DFT results

Within AM05, ordered Sn0.25Si0.75 (space group No. 160) (+1.5% uniaxial strain along [11-20], other dimensions held) (remark: without LO-TO splitting) is found to have a maximum zone-center phonon frequency (no LO-TO splitting) of 465 cm^-1.

SnSi5C6 (space group No. 8) was studied in PET-OMAD-S (machine-learned potential) (remark: without LO-TO splitting), where its maximum zone-center phonon frequency (no LO-TO splitting) equals 876 cm^-1.

ordered Cd2PbS1.5Se1.5 (space group No. 156) was studied in MACE-MPA-0 (machine-learned potential) (remark: without LO-TO splitting), where its maximum zone-center phonon frequency (no LO-TO splitting) equals 250 cm^-1.

germanium was studied in RPBE (remark: without LO-TO splitting), where its maximum zone-center phonon frequency (no LO-TO splitting) equals 267 cm^-1. Experimentally, it has a highest zone-centre phonon of 300.5 cm⁻¹ (diamond cubic, 300 K, micro-Raman spectroscopy).

ordered Sr0.5Ca0.5NbO3 (space group No. 123) was studied in DFT-PBE (remark: without LO-TO splitting), where its maximum zone-center phonon frequency (no LO-TO splitting) equals 696 cm^-1.

Within DFT-PBEsol, ScPb2TaSe6 (space group No. 225) (remark: without LO-TO splitting) is found to have a maximum zone-center phonon frequency (no LO-TO splitting) of 286 cm^-1.

ordered Ge0.25Si0.75O2 (space group No. 5) was studied in rigid-ion Morse (force field) (remark: without LO-TO splitting), where its maximum zone-center phonon frequency (no LO-TO splitting) equals 1083 cm^-1.

Within PET-MAD-S 1.6 (machine-learned potential), Li2TiF6 (space group P42/mnm) (-3% biaxial strain in the (001) plane) (remark: without LO-TO splitting) is found to have a maximum zone-center phonon frequency (no LO-TO splitting) of 706 cm^-1.

BeCd2HgSe4 (space group No. 6) was studied in revPBE (remark: doubtful; without LO-TO splitting), where its maximum zone-center phonon frequency (no LO-TO splitting) equals 560 cm^-1.

Within DFT-r2SCAN, WC-type molybdenum mononitride (space group No. 187) (+2% uniaxial strain along [1-100], other dimensions held) (remark: without LO-TO splitting) is found to have a maximum zone-center phonon frequency (no LO-TO splitting) of 483 cm^-1.

Within DFT-PBEsol, Ga3AlAs4 (space group P-4m2) (-1% biaxial strain in the (001) plane) (remark: without LO-TO splitting) is found to have a maximum zone-center phonon frequency (no LO-TO splitting) of 382 cm^-1.

Within DFT-PBE, Sc2MgTl (space group Fm-3m) (on the lattice of Li2MgTl) (remark: without LO-TO splitting) is found to have a maximum zone-center phonon frequency (no LO-TO splitting) of 294 cm^-1.

Within DFT-PBEsol, GeSi3C4 (space group P3m1) (remark: without LO-TO splitting) is found to have a maximum zone-center phonon frequency (no LO-TO splitting) of 898 cm^-1.

Within SevenNet-0 (machine-learned potential), RuZrTiN3 (space group No. 156) (remark: without LO-TO splitting) is found to have a maximum zone-center phonon frequency (no LO-TO splitting) of 543 cm^-1.

sodium hexafluorophosphate (space group No. 225) was studied in DFT-PBEsol (remark: without LO-TO splitting), where its maximum zone-center phonon frequency (no LO-TO splitting) equals 810 cm^-1.

matlockite (PbFCl) (space group P4/nmm) (at 2 GPa) was studied in DFT-PBEsol (remark: without LO-TO splitting), where its maximum zone-center phonon frequency (no LO-TO splitting) equals 298 cm^-1.

C40 chromium disilicide (at 4.5 GPa) was studied in TPSS (remark: without LO-TO splitting), where its maximum zone-center phonon frequency (no LO-TO splitting) equals 503 cm^-1. In the lab, CrSi2 (P6222) shows a highest zone-centre phonon of 456 cm⁻¹ (the highest Raman-active mode, at 295 K, by Raman spectroscopy, on a single crystal).

cubic diamond (carbon) (-3% uniaxial strain along [001], other dimensions held) was studied in DFT (LDA) (remark: without LO-TO splitting), where its maximum zone-center phonon frequency (no LO-TO splitting) equals 1377 cm^-1. As measured, unstrained C (diamond, Fd-3m) has a highest zone-centre phonon of 1332.3 cm⁻¹ (triply degenerate, only first-order mode, Raman).

ordered Ba0.5Sr0.5Ga2 (space group No. 47) was studied in DFT-PBE (remark: without LO-TO splitting), where its maximum zone-center phonon frequency (no LO-TO splitting) equals 207 cm^-1.

PbZnSSe (space group No. 25) was studied in DFT-PBE (remark: without LO-TO splitting), where its maximum zone-center phonon frequency (no LO-TO splitting) equals 233 cm^-1.

In3PAs2 (space group P3m1) was studied in GFN1-xTB (tight binding) (remark: without LO-TO splitting), where its maximum zone-center phonon frequency (no LO-TO splitting) equals 332 cm^-1.

Within PET-OMat-S (machine-learned potential), Sr2MnTeO6 (space group No. 87) (remark: not the ground state; without LO-TO splitting) is found to have a maximum zone-center phonon frequency (no LO-TO splitting) of 664 cm^-1.

MgSc2C2 (space group No. 187) (+1% biaxial strain in the (0001) plane, other dimensions held) was studied in DFT-PBE (remark: without LO-TO splitting), where its maximum zone-center phonon frequency (no LO-TO splitting) equals 574 cm^-1.

BCT-zinc monoxide was studied in DFT-PBE (remark: without LO-TO splitting), where its maximum zone-center phonon frequency (no LO-TO splitting) equals 550 cm^-1. In experiments on ZnO (P63mc), the highest zone-centre phonon is 552 cm⁻¹ (the silent B1 mode, at 10 K, by inelastic neutron scattering, on a single crystal).

Within DFT-PBE, CuAu-I ordered In0.5Ga0.5As (space group No. 115) (-1.5% uniaxial strain along [110]) (remark: without LO-TO splitting) is found to have a maximum zone-center phonon frequency (no LO-TO splitting) of 233 cm^-1.

Within DFT-PBEsol, TiGe3O8 (space group Immm) (remark: without LO-TO splitting) is found to have a maximum zone-center phonon frequency (no LO-TO splitting) of 823 cm^-1.

trigonal tellurium (space group No. 152) was studied in r2SCAN+D3(BJ) (remark: without LO-TO splitting), where its maximum zone-center phonon frequency (no LO-TO splitting) equals 139 cm^-1. In experiments on it, the highest zone-centre phonon is 142 cm⁻¹ (crystalline tellurium, Raman scattering).

Within SevenNet-0 (machine-learned potential), Rb3CuO2 (space group R-3c) (remark: without LO-TO splitting) is found to have a maximum zone-center phonon frequency (no LO-TO splitting) of 643 cm^-1.

InBeP (space group No. 129) was studied in DFT-PBE (remark: without LO-TO splitting), where its maximum zone-center phonon frequency (no LO-TO splitting) equals 544 cm^-1.

ordered Cd0.5Zn0.5Ge2O5 (space group No. 38) was studied in MACE-MPA-0 (machine-learned potential) (remark: without LO-TO splitting), where its maximum zone-center phonon frequency (no LO-TO splitting) equals 752 cm^-1.

Within MACE-MPA-0 (machine-learned potential), Zr2CP (space group No. 123) (remark: without LO-TO splitting) is found to have a maximum zone-center phonon frequency (no LO-TO splitting) of 374 cm^-1.

Within SevenNet-l3i5 (machine-learned potential), Ge2ZrSnO6 (space group No. 38) (remark: without LO-TO splitting) is found to have a maximum zone-center phonon frequency (no LO-TO splitting) of 786 cm^-1.